Calculated properties

According to DFT (PBEsol), ZnBeSe₂ (space group I-42d, no. 122) (applied [110]–[001] shear of +3%) (remark: without LO-TO splitting) has a highest phonon wavenumber at q = 0 (without LO–TO splitting) of 525 cm^-1.
At the DFT (PBEsol) level, AcZn₂PN₄ (space group I-42m, no. 121) ((100) in-plane biaxial strain of +1.5%) (remark: without LO-TO splitting) shows a highest phonon wavenumber at q = 0 (without LO–TO splitting) of 831 cm^-1.
According to r2SCAN meta-GGA, Hf₂Zr₂P (space group P-3m1, no. 164) (remark: without LO-TO splitting) has a highest phonon wavenumber at q = 0 (without LO–TO splitting) of 377 cm^-1.
According to SevenNet-l3i5 (machine-learned potential), CaLa₂SnO (space group P4/mmm, no. 123) (remark: without LO-TO splitting) has a highest phonon wavenumber at q = 0 (without LO–TO splitting) of 257 cm^-1.
At the r2SCAN+rVV10 level, Pt3Se4TeS (space group Cm) (remark: without LO-TO splitting) shows a highest phonon wavenumber at q = 0 (without LO–TO splitting) of 288 cm^-1.
At the HSE06 hybrid DFT level, Cd₃Zn₄Se₇ (space group R3m, no. 160) ((0001) biaxial strain, ε∥ = +2%, ε⊥ = 0) (remark: without LO-TO splitting) shows a highest phonon wavenumber at q = 0 (without LO–TO splitting) of 232 cm^-1.
At the DFT (PBEsol) level, Nb₃Au (space group P4/mmm, no. 123) (remark: without LO-TO splitting) shows a highest phonon wavenumber at q = 0 (without LO–TO splitting) of 239 cm^-1.
According to r2SCAN meta-GGA, Hf₂GaN (space group P6₃/mmc, no. 194) (remark: without LO-TO splitting) has a highest phonon wavenumber at q = 0 (without LO–TO splitting) of 533 cm^-1.
At the PET-OMAD-S (machine-learned potential) level, Cd₆SeSTe₄ (space group C2, no. 5) (remark: without LO-TO splitting) shows a highest phonon wavenumber at q = 0 (without LO–TO splitting) of 258 cm^-1.
According to MACE-MPA-0 (machine-learned potential), La₂PdCuGe₂ (space group P-6m2, no. 187) (remark: without LO-TO splitting) has a highest phonon wavenumber at q = 0 (without LO–TO splitting) of 189 cm^-1.
At the MACE-MPA-0+D3(BJ) (machine-learned potential) level, CsLiCu₂Br₄ (space group I222, no. 23) (remark: without LO-TO splitting) shows a highest phonon wavenumber at q = 0 (without LO–TO splitting) of 307 cm^-1.
At the SevenNet-l3i5+D3(BJ) (machine-learned potential) level, LaScCu₂O₄ (space group P-3m1, no. 164) (remark: without LO-TO splitting) shows a highest phonon wavenumber at q = 0 (without LO–TO splitting) of 747 cm^-1.
According to r2SCAN meta-GGA, AlAsO₄ (space group Cmmm, no. 65) (remark: without LO-TO splitting) has a highest phonon wavenumber at q = 0 (without LO–TO splitting) of 863 cm^-1.
At the HSEsol level, Li₃Ga (space group Fm-3m, no. 225) ((110) in-plane biaxial strain of -3.6%) (remark: without LO-TO splitting) shows a highest phonon wavenumber at q = 0 (without LO–TO splitting) of 443 cm^-1.
According to PET-OMAD-S (machine-learned potential), Ti₁₀CdIn (space group C2/m, no. 12) (remark: doubtful: it relaxed to a cell whose proportions differ from the given one's by over 8%; without LO-TO splitting) has a highest phonon wavenumber at q = 0 (without LO–TO splitting) of 258 cm^-1.
At the DFT (PBEsol) level, Sr₃La₄O₉ (space group R32, no. 155) (lattice fixed to that of Ba₃La₄O₉) (remark: without LO-TO splitting) shows a highest phonon wavenumber at q = 0 (without LO–TO splitting) of 553 cm^-1.
At the DFT (PBEsol) level, MoP (space group Cmcm, no. 63) (remark: without LO-TO splitting) shows a highest phonon wavenumber at q = 0 (without LO–TO splitting) of 440 cm^-1. In experiments on MoP (P-6m2), the highest zone-centre phonon is 409 cm⁻¹ (single crystal, Raman at room temperature).
According to HSE12s, Ni₂AuGa (space group P4/mmm, no. 123) ((001) in-plane biaxial strain of -2.4%) (remark: without LO-TO splitting) has a highest phonon wavenumber at q = 0 (without LO–TO splitting) of 248 cm^-1.
At the GFN1-xTB (tight binding) level, wurtzite InP (ε_[1-100] = +0.75%, uniaxial) (remark: without LO-TO splitting) shows a highest phonon wavenumber at q = 0 (without LO–TO splitting) of 335 cm^-1. In the lab, unstrained InP (zinc blende, F-43m) shows a highest zone-centre phonon of 305 cm⁻¹ (single crystal, 300 K, Raman scattering).
At the DFT (PBEsol) level, AlB2-type HfB₂ (ε_[1-100] = +2%, uniaxial) (remark: without LO-TO splitting) shows a highest phonon wavenumber at q = 0 (without LO–TO splitting) of 807 cm^-1.
According to DFT (PBEsol), ordered Ga₀.₅Al₀.₅N (space group P4/nmm, no. 129) (applied [110]–[001] shear of +3%) (remark: without LO-TO splitting) has a highest phonon wavenumber at q = 0 (without LO–TO splitting) of 714 cm^-1.
At the r2SCAN meta-GGA level, Al₃PBiSb (space group P3m1, no. 156) (remark: without LO-TO splitting) shows a highest phonon wavenumber at q = 0 (without LO–TO splitting) of 431 cm^-1.
According to DFT (PBEsol), B₂NP (space group R3m, no. 160) ((10-10) in-plane biaxial strain of +1.5%) (remark: without LO-TO splitting) has a highest phonon wavenumber at q = 0 (without LO–TO splitting) of 947 cm^-1.
At the r2SCAN meta-GGA level, Ba₂Zn₂AsSbF₂ (space group P4mm, no. 99) (-1.5% uniaxial deformation along [100], cell otherwise fixed) (remark: doubtful: differences from other cells or methods may come from unequal k-meshes, smearings or other settings; without LO-TO splitting) shows a highest phonon wavenumber at q = 0 (without LO–TO splitting) of 265 cm^-1.
According to PET-OMat-S (machine-learned potential), paramontroseite VO₂ (space group Pnma, no. 62) (applied [001]–[100] shear of +5.4%) (remark: doubtful: it relaxed to a cell whose proportions differ from the given one's by over 8%; without LO-TO splitting) has a highest phonon wavenumber at q = 0 (without LO–TO splitting) of 782 cm^-1. Experimentally, unstrained VO2 (low-temperature phase, P21/c) has a highest zone-centre phonon of 710 cm⁻¹ (infrared-active, E perpendicular to a_m, infrared spectroscopy).
At the HSE06 hybrid DFT level, HgSnF₆ (space group R-3, no. 148) (remark: without LO-TO splitting) shows a highest phonon wavenumber at q = 0 (without LO–TO splitting) of 609 cm^-1.
At the rVV10 level, CO₂ (space group Pa-3, no. 205) (P = 6 GPa) (remark: without LO-TO splitting) shows a highest phonon wavenumber at q = 0 (without LO–TO splitting) of 2327 cm^-1. In the lab, CO2 (alpha-CO2 (cubic), Pa-3) shows a highest zone-centre phonon of 2344 cm⁻¹ (film, 65 K, infrared transmission spectroscopy).
According to HSE06 hybrid DFT, L12 AuCu3 (space group Pm-3m) (remark: without LO-TO splitting) has a highest phonon wavenumber at q = 0 (without LO–TO splitting) of 204 cm^-1.
According to DFT (PBEsol), MgCdHg₄Te₆ (space group P3m1, no. 156) ((0001) in-plane biaxial strain of +0.5%) (remark: without LO-TO splitting) has a highest phonon wavenumber at q = 0 (without LO–TO splitting) of 252 cm^-1.
At the HSE06+D3 level, AgInP₂Se₅S (space group P1, no. 1) (remark: without LO-TO splitting) shows a highest phonon wavenumber at q = 0 (without LO–TO splitting) of 555 cm^-1.
According to PET-MAD-S 1.6 (machine-learned potential), Ag₅Sn (space group C2, no. 5) ((100) biaxial strain, ε∥ = -3%, ε⊥ = 0) (remark: without LO-TO splitting) has a highest phonon wavenumber at q = 0 (without LO–TO splitting) of 185 cm^-1.
At the PET-MAD-S 1.6 (machine-learned potential) level, Cs3TlF4 (space group R3m) (+1% biaxial strain in the (0001) plane) (remark: without LO-TO splitting) shows a highest phonon wavenumber at q = 0 (without LO–TO splitting) of 222 cm^-1.